Al2TeSe4 (I4/m, No. 87) by DFT-PBEsol (remark: without LO-TO splitting) → highest-frequency Γ mode without LO–TO splitting 403 cm⁻¹
ordered In0.25Al0.75Bi (Cm, No. 8) by PET-OMAD-S (machine-learned potential) (remark: without LO-TO splitting) → highest-frequency Γ mode without LO–TO splitting 282 cm⁻¹
Sr2PtNi3 (R-3m), on the lattice of Sr2PtPd3 by MACE-MPA-0 (machine-learned potential) (remark: without LO-TO splitting) → highest-frequency Γ mode without LO–TO splitting 134 cm⁻¹
ReMoS3Te (P3m1, No. 156) by r²SCAN+D3(BJ) (remark: without LO-TO splitting) → highest-frequency Γ mode without LO–TO splitting 461 cm⁻¹
KLaTi2O6 (Imm2, No. 44) by LC-ωPBE (remark: without LO-TO splitting) → highest-frequency Γ mode without LO–TO splitting 875 cm⁻¹
ZnSeF (C2, No. 5) by DFT-PBEsol (remark: without LO-TO splitting) → highest-frequency Γ mode without LO–TO splitting 493 cm⁻¹
V2Ni (P-3m1) by DFT-PBEsol (remark: without LO-TO splitting) → highest-frequency Γ mode without LO–TO splitting 287 cm⁻¹
RbTlIn2Cl4 (P2/m, No. 10), +3.6% biaxial strain in (010), no Poisson relaxation by DFT-PBEsol (remark: without LO-TO splitting) → highest-frequency Γ mode without LO–TO splitting 139 cm⁻¹
Sc3AlSi2 (Immm, No. 71), sheared by +2.25% between the [100] and [010] axes by DFT-PBEsol (remark: without LO-TO splitting) → highest-frequency Γ mode without LO–TO splitting 384 cm⁻¹
Cs2ThBr5I (I4mm, No. 107), ε_[100] = +1.6%, uniaxial by DFT-HSE06 (remark: without LO-TO splitting) → highest-frequency Γ mode without LO–TO splitting 186 cm⁻¹
BeCdSeTe (Pmm2, No. 25), +1.5% biaxial strain in (100), no Poisson relaxation by PET-MAD-S 1.6 (machine-learned potential) (remark: without LO-TO splitting) → highest-frequency Γ mode without LO–TO splitting 447 cm⁻¹
Ta2ZrSi2C5 (P3m1, No. 156) by DFT-r2SCAN (remark: without LO-TO splitting) → highest-frequency Γ mode without LO–TO splitting 766 cm⁻¹
Nb2WCN2 (Amm2, No. 38), sheared by +4.5% between the [010] and [001] axes by PET-OMat-S (machine-learned potential) (remark: without LO-TO splitting) → highest-frequency Γ mode without LO–TO splitting 635 cm⁻¹
Ta6O (C2/m, No. 12), +2.4% (001) biaxial strain by SevenNet-0 (machine-learned potential) (remark: without LO-TO splitting) → highest-frequency Γ mode without LO–TO splitting 344 cm⁻¹
K2CuGaF6 (C2/m, No. 12) by DFT-r2SCAN (remark: without LO-TO splitting) → highest-frequency Γ mode without LO–TO splitting 566 cm⁻¹
K2AlO2F (P-3m1) by DFT-r2SCAN (remark: without LO-TO splitting) → highest-frequency Γ mode without LO–TO splitting 678 cm⁻¹
LaMo2Si2C (P4/mmm, No. 123) by PET-OMAD-S (machine-learned potential) (remark: without LO-TO splitting) → highest-frequency Γ mode without LO–TO splitting 582 cm⁻¹
Li2LuYSe4 (P2/m, No. 10) by DFT-PBEsol (remark: without LO-TO splitting) → highest-frequency Γ mode without LO–TO splitting 267 cm⁻¹
Rb2HOCl (P21/m, No. 11) by r²SCAN+D3(BJ)-ATM (remark: without LO-TO splitting) → highest-frequency Γ mode without LO–TO splitting 3774 cm⁻¹
CaO2 (C2/c, No. 15), +3% strain along [010], no Poisson relaxation by DFT-r2SCAN (remark: without LO-TO splitting) → highest-frequency Γ mode without LO–TO splitting 883 cm⁻¹
HfMoCo4 (F-43m, No. 216) by DFT-HSE06 (remark: without LO-TO splitting) → highest-frequency Γ mode without LO–TO splitting 345 cm⁻¹
ordered ZnSe0.8Te0.2 (I-4m2, No. 119) by DFT-HSE06 (remark: without LO-TO splitting) → highest-frequency Γ mode without LO–TO splitting 235 cm⁻¹
Li2O (Fm-3m, No. 225), -3% (110) biaxial strain by DFT-PBEsol (remark: without LO-TO splitting) → highest-frequency Γ mode without LO–TO splitting 589 cm⁻¹; vs experiment: unstrained Li2O (antifluorite, Fm-3m): highest zone-centre phonon = 520 cm⁻¹ (powder, Raman spectroscopy)
ZnHg4Se2Te3 (I-4m2) by DFT-PBEsol (remark: without LO-TO splitting) → highest-frequency Γ mode without LO–TO splitting 178 cm⁻¹